First-principles data

Within DFT-PBEsol, a (001) slab of IrNbSi (space group No. 62) (t_film = 14.5 Å) is found to have an average nearest-neighbor distance ⟨dNN⟩ of 2.475 Å, a vertical distance between the film's topmost and bottommost nuclei of 12.99 Å and a min. internuclear distance of 2.360 Å.
Within DFT-PBEsol, a (100) slab of Ga3PAs2 (space group No. 44) (t_film = 7.9 Å) is found to have an electron affinity χ of 4.11 eV.
The (100) surface of In3As2Sb (space group Imm2) (8.9 Å film) was studied in DFT-PBEsol, where its electron affinity χ equals 3.95 eV.
A neutral vacancy on the Zn sublattice in ZnK4P2 (space group No. 166) ((0001) biaxial strain ε = +1%, 28-atom cell, relative to the pure elements) was studied in DFT-PBEsol, where its formation energy equals 1.85 eV.
calcium magnesium silicide (space group No. 62) was studied in DFT-PBEsol, where its volume equals 22.3 Å^3/atom. Measurements on CaMgSi (Pnma) find a volume of 22.68 Å³/atom (100 K, diffraction).
Within DFT (r2SCAN), a (0001) slab of alpha-gallium oxide (t_film = 9.0 Å) is found to have an electron affinity χ of 3.66 eV. As measured, Ga2O3 (β) has an electron affinity of 4 eV (bulk).
Ag incorporated on the Pd sublattice (site 2 of 3) in PdNi (space group No. 99) (8.33% Ag doping) was studied in DFT-PBEsol, where its average DOS within approximately ±0.4 eV of the Fermi level equals 1.419 states/eV per atom, its net spin magnetisation per cell equals 11.05 μB and its largest local magnetic moment (spin contribution) equals 0.735 μB.
Within DFT-PBE, magnesium oxide is found to have a calculated Eg^dir of 4.472 eV. As measured, it has a band gap of 7.8 eV (magnesia).
Within PW91, the (10-10) surface of Al6SbP2As3 (space group P31m) (18.1 Å film) (remark: doubtful: it includes the strain energy of another functional's geometry) is found to have a surface energy σ of 0.71 J m⁻².
ReW3S4Se4 (space group R3m) was studied in PBE+D3(BJ), where its calculated density equals 9.005 g/cm³, its average nearest-neighbor distance ⟨dNN⟩ equals 2.444 Å, its a-axis lattice constant equals 6.370 Å, its c equals 18.61 Å, its average distance d_avg from W to the 6 nearest atoms equals 2.474 Å and its average distance d_avg from Re to the 6 nearest atoms equals 2.466 Å.
Within DFT (r2SCAN), a neutral Zr antisite on the Hf site in ZrHf2CN2 (space group No. 164) (24-atom simulation cell, with respect to the elemental phases) is found to have a formation energy of 0.15 eV.
Within DFT-PBEsol, the neutral Ge self-interstitial in ordered Ge0.5Si0.5C (space group No. 186) (32-atom simulation cell, with respect to the elemental phases) is found to have a formation energy of 9.35 eV.
Within DFT-PBE, L21 SnCo2Ti is found to have a magnetic moment of 0.50 μB per atom. In experiments on it, the net moment is 0.492 μB/atom (at 5 K, by SQUID magnetometry, on a polycrystal).
Within MACE-MPA-0+D3(BJ) (machine-learned potential), La4ScIn3O12 (space group P-1) is found to have a bulk modulus K of 153 GPa.
Within HSE06@PBE, a (11-20) slab of α-silver gallium oxide (t_film = 9.0 Å) is found to have a calculated Eg^dir of 1.938 eV. As measured, bulk AgGaO2 (β, cristobalite structure, Pna21) has a band gap of 2.18 eV.
Within DFT-PBE, IrRu (space group No. 166) is found to have an a-axis lattice constant of 2.713 Å, a c of 13.32 Å, a calculated density of 17.22 g/cm³, an average nearest-neighbor distance ⟨dNN⟩ of 2.713 Å and a min. internuclear distance of 2.713 Å.